First-principles data

Ca₂Zn₃O₅ (R3m, no. 160) / DFT (PBEsol) / volume: 14 Å³ per atom
CsAgMgTe₂ (I-4m2, no. 119), +3% uniaxial strain parallel to [100] / r2SCAN meta-GGA / volume: 35 Å³ per atom
CdRhNiTl (F-43m, no. 216) / HSE06 hybrid DFT / volume: 16 Å³ per atom
moganite (SiO2) (C2/c), +1% biaxial strain in the (010) plane / r2SCAN+D3(BJ)-ATM / volume: 13 Å³ per atom [expt.: unstrained SiO2 (C2/c): volume 12.67 Å³/atom (298 K, diffraction)]
Si₄GeC₃ (P-43m, no. 215), +1.6% (001) biaxial strain / rMS-RPBEl / volume: 13 Å³ per atom
CsRbAuF₆ (Cm, no. 8), +3% (010) biaxial strain / PET-MAD-S 1.6 (machine-learned potential) / volume: 18 Å³ per atom
Al₂BAs₃ (I-4m2, no. 119) / r2SCAN meta-GGA / volume: 20 Å³ per atom
Ga2NP (Pmn21) / r2SCAN+D4 / volume: 15 Å³ per atom